According to r2SCAN, Cs2 Ge3 Se8 Zn1 [#19] has an average volume per atom of 31.8 Å³ per atom. In experiments on it, the volume is 30.14 Å³/atom (293 K, diffraction). At the BLYP level, Y-124 (Y-124) shows a magnetization M of 0.00 Bohr magnetons per atom.